First-principles data

With DFT-PBEsol, we obtain for an aluminum substitutional on silicon (site 2 of 3) in a sheet of Si3H (1 in 24) (remark: doubtful) an E_vac − E_F of 4.80 eV.
With DFT-PBEsol, we obtain for Na2PtH6 (Fm-3m) a V/N of 10.6 Å3/atom.
Calculations on 4H-BaMnO3 with DFT-PBE (remark: not the ground state) yield a heat of formation of -2.26 eV atom⁻¹.
With DFT-PBE, we obtain for a neutral missing arsenic atom (4-fold site) in Zn4ZrP2As2 (P4/mmm) (36-atom cell, from the pure elements) (remark: doubtful: it includes the strain energy of another functional's geometry) an E_form of 2.64 eV.
With RPBE, we obtain for the (11-20) facet of SiC2 (P-3m1) (7.3 Å film) an E_vac − E_F of 4.76 eV.
Calculations on a phosphorus substitutional on carbon (next to 6 Ta) in TaNbCN (P3m1) (1 in 8) with DFT-PBEsol yield a near-Fermi-level density of states (DOS, window half-width ≈ 0.4 eV) of 0.365 states/eV per atom.
With DFT-r2SCAN, we obtain for a neutral missing cadmium atom (site 4 of 4) in Cd6SSe5 (R3) (24-atom cell, from the pure elements) an E_form of 4.04 eV.
Calculations on TaNb3C4 (Pm-3m) with DFT-PBE yield a bulk modulus B_0 of 307 GPa.
With DFT-PBEsol, we obtain for Ag6AsPS8 (Pm) a mean bond length at the P site for 4-fold coordination of 2.072 Å and a mean bond length at the As site for 4-fold coordination of 2.213 Å.
With DFT-PBEsol, we obtain for the (010) facet of Li3AuS2 (Ibam) (5.6 Å film) a mean nearest-neighbour (NN) spacing of 2.381 Å, a slab thickness d between the centres of the outermost atoms of 4.405 Å and a shortest interatomic contact of 2.333 Å.
With DFT (LDA), we obtain for orthorhombic CaHfO3 a heat of formation of -3.83 eV atom⁻¹. In experiments on it, the formation enthalpy is -425.1 kcal/mol (298 K).
Calculations on the (110) facet of rock-salt NaBr (Fm-3m) (10.5 Å film) with DFT-r2SCAN yield an E_vac − E_VBM of 6.19 eV.
With optB88-vdW, we obtain for a silver substitutional on magnesium in MgZnO2 (P-4m2) (1 in 8) (remark: doubtful: it includes the strain energy of another functional's geometry) a substitution energy E_sub of 6.57 eV.
Calculations on Ag5PS4Cl2 (Amm2) with HSE06@PBE yield a computed E_g of 2.62 eV. When it is measured, the band gap is 2.71 eV (powder, UV-vis-NIR diffuse reflectance).
With rev-vdW-DF2, we obtain for a 2D slab of Ni2SbPS6 (P31m) (1 layer) a mean nearest-neighbour (NN) spacing of 2.219 Å, a separation of the outermost nuclei along the surface normal of 3.392 Å and a lattice parameter a of 5.937 Å.
With DFT-PBEsol, we obtain for an oxygen substitutional on fluorine (1-fold site) in CdTiH3F3 (Pmmm) (16.7% O) a lattice parameter a of 3.633 Å, a cell parameter along the b axis of 3.813 Å, a c of 8.527 Å, a mean nearest-neighbor distance d_NN of the dopant site of 1.675 Å and a relative variation of the volume per atom of -1.971 %.
With DFT-r2SCAN, we obtain for LiAgCl2 (R3m) a computed E_g of 2.77 eV.
With DFT-r2SCAN, we obtain for Th3Rh3Al2Ga (Amm2) a computed E_g of 0.00 eV.
With PBEsol+SOC, we obtain for the (001) facet of rock-salt BaSe (6.6 Å film) a computed E_g of 1.84 eV. In experiments on bulk BaSe (NaCl type, Fm-3m), the band gap is 3.42 eV (single crystal, 2 K, indirect, X conduction band to Γ valence band).
With PBE+D3, we obtain for a germanium substitutional on aluminum in zinc-blende AlN (1 in 27) a substitution energy E_sub of 4.09 eV.
With WC, we obtain for KNaPdH4 (I-4m2) (remark: doubtful) a hole eff. mass (directional harmonic avg.) of 3.066 m₀.
With PBE+D3(BJ), we obtain for a 2D slab of Ta2PdSe6 (C2/m) (2 layers) an E_vac − E_F of 5.06 eV.
With PBE+D3(BJ), we obtain for a 2D slab of WSSe (P-3m1) (2 layers) a computed smallest direct gap of 1.748 eV. As measured, WSSe (alloy, P63/mmc) has an optical gap of 1.77 eV (1 layer, micro-photoluminescence peak).
Calculations on an arsenic substitutional on germanium in SiGe (P3m1) (1 in 18) with DFT-PBEsol (remark: doubtful) yield a substitution energy E_sub of 0.37 eV.
With DFT-PBEsol, we obtain for Pb substituting for In in InAlPAs (Pmm2) (25% Pb) a lattice parameter a of 4.078 Å, a cell parameter along the b axis of 4.122 Å, a c of 5.846 Å, an average distance from the dopant site to its 4 nearest neighbors of 2.698 Å and a relative variation of the volume per atom of 2.413 %.
With DFT-PBEsol, we obtain for a neutral Be-on-Ni antisite in BeNi (P4/mmm) (under -0.8% of biaxial strain in the (001) plane, 32-atom cell, Be-rich) an E_form of 0.09 eV.
Calculations on the (010) facet of ZrTiSi2 (P21/m) (7.4 Å film) with DFT-PBE yield a mean nearest-neighbour (NN) spacing of 2.512 Å, a slab thickness d between the centres of the outermost atoms of 5.757 Å and a shortest interatomic contact of 2.387 Å.
Calculations on a (110) thin film of ScAg (about 12 Å thick) with DFT-PBE yield a lattice parameter a of 3.440 Å, a cell parameter along the b axis of 4.865 Å, a mean nearest-neighbour (NN) spacing of 2.914 Å and a separation of the outermost nuclei along the surface normal of 9.656 Å.
With PBE+D3(BJ), we obtain for the (0001) facet of α-quartz SiO2 (10.9 Å film) a CBM depth below vacuum of 4.56 eV. In the lab, SiO2 (phase not stated) shows an electron affinity of 0.9 eV.
Calculations on Mg2Sn2SiGeO10 (Cm) with DFT-PBE (remark: doubtful) yield a hole eff. mass (directional harmonic avg.) of 2.988 m₀.
With DFT-PBE, we obtain for ZnSiN2 (R3m) an average electron effective mass of 0.20 m₀.
Calculations on Fe2O3 (R-3c) with DFT-PBEsol yield a magnetic moment of 0.61 μ_B/atom. In experiments on Fe2O3 (R-3c), the saturation moment per atom is 0.002 μB (α (hematite), in a saturating field, along perpendicular to [111], weak ferromagnetic moment of canted antiferromagnet).